Compound, Symmetry, Case, Theory, Remark, Result, measured
Sc2CH2, P-3m1, -, HSE06, -, "near-Fermi-level density of states (DOS, window half-width ≈ 0.2 eV) 0.081 states/eV per atom", -
SrTiP2O8, C2/m, -, HSE12s, -, mean atomic volume 12.9 Å³ per atom, "SrTiP2O8 (C2/c): volume = 12.90 Å³/atom (293 K, diffraction)"
Cd3Hg2S2Te3, "R3m, rhombohedral", -, r2SCANh, -, calculated bandgap energy 0.17 eV, -
CsBrF6, R-3m, +2.25% biaxial strain in the (11-20) plane, r2SCAN+D4, -, elastic strain energy 1.369 meV per atom; mean in-plane normal stress in the tension-positive convention 0.509 GPa, -
M'-TaYO4, -, "+3% shear, axes [010] and [100]", HSE06, -, "calculated direct gap E_g,dir 6.121 eV; elastic strain energy 2.547 meV per atom; shear stress 2.209 GPa", unstrained TaYO4 (C2/c): band gap = 5.0 eV (transmittance)
GaIn2YN4, "P-42m, tetragonal", -, PET-OMat-S (machine-learned potential), without LO-TO splitting, highest-frequency Γ mode without LO–TO splitting 598 cm-1, -
Zr3B4, Immm, -, r2SCAN, -, lattice parameter a 3.212 Å; b 3.553 Å; lattice constant c 14.89 Å; crystallographic density D_x 6.195 g/cm³; average nearest-neighbor distance 2.149 Å; mean separation ⟨d⟩ between zirconium and its 6 closest neighbors 2.546 Å, -
Ac2Cs2Se3S, "Pm, monoclinic", -, PBEsol, -, mean atomic volume 36.5 Å³ per atom, -
Ti4CN3, Cmmm, -, LDA, -, "near-Fermi-level density of states (DOS, window half-width ≈ 0.2 eV) 0.353 states/eV per atom", -
Zr2CoNi, P21/m, at 8 GPa, r2SCAN, without LO-TO splitting, highest-frequency Γ mode without LO–TO splitting 244 cm-1, -
Pb2Sn4SeTe5, "P3m1, trigonal", -, PBEsol, -, lowest zone-center optical phonon frequency (negative if imaginary) 29.82 cm-1, -
PdNb3, "Pm-3n, cubic", -, OFR2, -, mean atomic volume 17.0 Å³ per atom, -
Zr2TiSi2, "P4/mbm, tetragonal", -, BLYP, -, mean atomic volume 18.4 Å³ per atom, -
Ru3V, "P63/mmc, hexagonal", -, PBEsol, -, mean atomic volume 13.2 Å³ per atom, -
BiEr2Te, "R-3m, rhombohedral", -, PBEsol, -, enthalpy of formation -1.29 eV atom⁻¹, -
WMoS3Se, P3m1, -, rev-vdW-DF2, -, mean atomic volume 18.6 Å³ per atom, -
Na2PtI2Br4, P-1, -, r2SCAN+D3(BJ), -, calculated bandgap energy 1.42 eV, -
CdMgSTe, "P3m1, trigonal", -, PBEsol+D3(BJ), -, mean atomic volume 27.4 Å³ per atom, -
GaAgGeSe4, "I-4, tetragonal", -, WC, -, C13 32.18 GPa; C33 56.21 GPa; C44 27.80 GPa; VRH Poisson's ratio 0.282; longitudinal sound velocity v_l (polycrystalline) 3.413 km s⁻¹; v_t (polycrystal) 1.881 km s⁻¹, -
Cs2K2SSe, "P4mm, tetragonal", -, LDA, -, average electron effective mass 0.39 m₀, -
PtB, "P4/nmm, tetragonal", -, r2SCAN, -, "near-Fermi-level density of states (DOS, window half-width ≈ 0.2 eV) 0.403 states/eV per atom; direction-averaged ω_p 6.856 eV; Drude ħω_p (ab-plane component) 7.604 eV; c-axis unscreened plasma energy 5.039 eV; bulk resistivity × MFP, directional mean 8.444 10⁻¹⁶ Ω m²; basal-plane resistivity scaling figure of merit (ρ_0λ) 7.158 10⁻¹⁶ Ω m²", -
reidite-type HfSiO4, -, +1.2% equibiaxial strain in (110), OFR2, -, elastic strain energy 3.588 meV per atom; mean in-plane normal stress in the tension-positive convention 5.259 GPa, -
ErOF, P4/nmm, -, HSE12s, -, calculated bandgap energy 4.69 eV, -
γ-AlTi, -, "+3.6% shear, axes [001] and [110]", EAM (force field), -, elastic strain energy 6.255 meV per atom; shear stress 3.328 GPa, -